Computed values

We ran r2SCAN meta-GGA on Cd<sub>2</sub>SeTe (#160) and found that its formation energy per atom is -0.65 eV/atom. Experiment gives ZrO2 (tetragonal, P42/nmc) a smallest direct gap of 5.87 eV (film, nanostructure, 5 nm layers in Al2O3 nanolaminate, Al2O3 absorption subtracted, optical transmission and reflection). We ran r2SCAN meta-GGA on ZrO2 (P42/nmc) (+2% biaxial strain in the (001) plane, other dimensions held) and found that its calculated smallest valence-to-conduction band gap at the same k-point is 4.429 eV. When Be<sub>2</sub>Sc (#227) (under 9 GPa pressure) is calculated with DFT (PBEsol) (remark: doubtful), the D(E) averaged from about 0.2 eV below to about 0.2 eV above E<sub>F</sub> is 0.551 states/eV per atom. We ran DFT-LDA on BaCaZr<sub>2</sub>O<sub>6</sub> (#123) and found that its calculated smallest valence-to-conduction band gap at the same k-point is 3.406 eV. When SiO2 (C2221) is measured, the volume is 15.08 Å³/atom (diffraction). When orthorhombic tridymite (SiO<sub>2</sub>) (#20) is calculated with DFT (PBE), the mean atomic volume is 15.7 A^3/atom. We ran DFT (PBE) on Na<sub>2</sub>H<sub>2</sub>SbCl (#6) (under 4 GPa pressure) (remark: doubtful) and found that its hole effective mass (harmonic mean over directions) is 0.772 m_0. We ran r²SCAN+rVV10 on WMoS3Se (P3m1) (remark: doubtful: it includes the strain energy of another functional's geometry) and found that its formation energy per atom is -0.91 eV/atom. We ran DFT (PBEsol) on Mo<sub>2</sub>Ni<sub>3</sub>P (#194) ((10-10)-plane biaxial strain: -2.25%) and found that its mean atomic volume is 11.3 A^3/atom. We ran DFT (PBE) on CuZn2ScSe4 (I-42m) and found that its hole effective mass (harmonic mean over directions) is 0.967 m_0. When WMoSe2Te2 (P3m1) (at 3 GPa) is calculated with PBE+D3(BJ), the cell length a is 3.348 angstrom, the unit-cell parameter c is 12.86 angstrom, the D<sub>calc</sub> is 9.213 g/cc, the mean NN distance is 2.587 angstrom, the shortest bond length from Mo to its first coordination sphere is 2.524 angstrom and the distance from Mo to its farthest first-shell neighbor is 2.699 angstrom. When Au4In7Sb (Amm2) is calculated with DFT (PBEsol), the distance from Sb to its farthest first-shell neighbor is 2.852 angstrom. When W<sub>5</sub>GeSi<sub>9</sub> (#42) ((001)-plane biaxial strain: -1%) is calculated with DFT (PBE), the mean atomic volume is 13.6 A^3/atom. Experimentally, AlN (P63mc) has an electronic permittivity of 4.6 and a refractive index of 2.2 (wurtzite, 300 K). When w-AlN is calculated with PBE+D3(BJ), the orientationally averaged electronic relative permittivity ε<sub>r</sub>,∞ is 4.505, the n<sub>avg</sub> (long-wavelength limit, mean over directions) is 2.123 and the optical anisotropy Δn (n<sub>e</sub> − n<sub>o</sub>) is 0.052. We ran DFT (PBE) on HgIn2As2Br2 (C2) and found that its mean atomic volume is 35.3 A^3/atom. We ran DFT (PBEsol) on Pt<sub>8</sub>GeSi<sub>7</sub> (#6) ((010)-plane biaxial strain: -2.25%) and found that its D(E) averaged from about 0.4 eV below to about 0.4 eV above E<sub>F</sub> is 0.236 states/eV per atom, its E<sub>strained</sub> − E<sub>unstrained</sub> is 10.51 meV atom⁻¹ and its ⟨σ<sub>∥</sub>⟩ (tension positive) is -5.007 GPa. We ran LDA (VWN) on CoPd<sub>3</sub>Ni<sub>2</sub> (#12) and found that its magnetic moment per atom is 0.71 μB per atom. As measured, unstrained CdZnSe2 (alloy, F-43m) has a band gap of 2.1 eV (experimental value quoted from Adachi's 2009 compilation). When CdZnSe<sub>2</sub> (#156) (+4.5% [1-100]/[0001] shear strain) is calculated with GLLB-SC, the calculated smallest valence-to-conduction band gap at the same k-point is 1.556 eV. We ran revPBE on W2CSi (P-6m2) and found that its D(E) averaged from about 0.2 eV below to about 0.2 eV above E<sub>F</sub> is 0.337 states/eV per atom and its Fermi-surface average of v<sub>F</sub> is 4.669 10⁵ m/s. We ran r2SCAN meta-GGA on GeSiO4 (Cc) and found that its average nearest-neighbor distance at the 4-coordinate Ge site is 1.734 angstrom. When Ge<sub>2</sub>C<sub>3</sub> (#160) (under 4 GPa pressure) is calculated with DFT-LDA, the calculated band-gap energy is 0.00 eV. We ran PBEsol0 on TlGa3AlP5 (R3m) and found that its calculated band-gap energy is 1.95 eV. We ran rigid-ion Morse (force field) on Mg2TiGeO6 (R3) (+1.5% biaxial strain in the (0001) plane, other dimensions held) and found that its E<sub>strained</sub> − E<sub>unstrained</sub> is 6.734 meV atom⁻¹ and its ⟨σ<sub>∥</sub>⟩ (tension positive) is 6.775 GPa. We ran PET-OMAD-S+D3(BJ) (machine-learned potential) on GeSn5N8 (Pm) and found that its frequency of the lowest Γ-point optical mode (negative values denote imaginary frequencies) is -148.1 cm⁻¹. When a sheet of Mo<sub>3</sub>S<sub>4</sub>Se<sub>2</sub> (biaxially strained in plane by +0.5%) is calculated with DFT (PBE) (remark: doubtful), the valence band maximum below the vacuum level is 5.96 eV.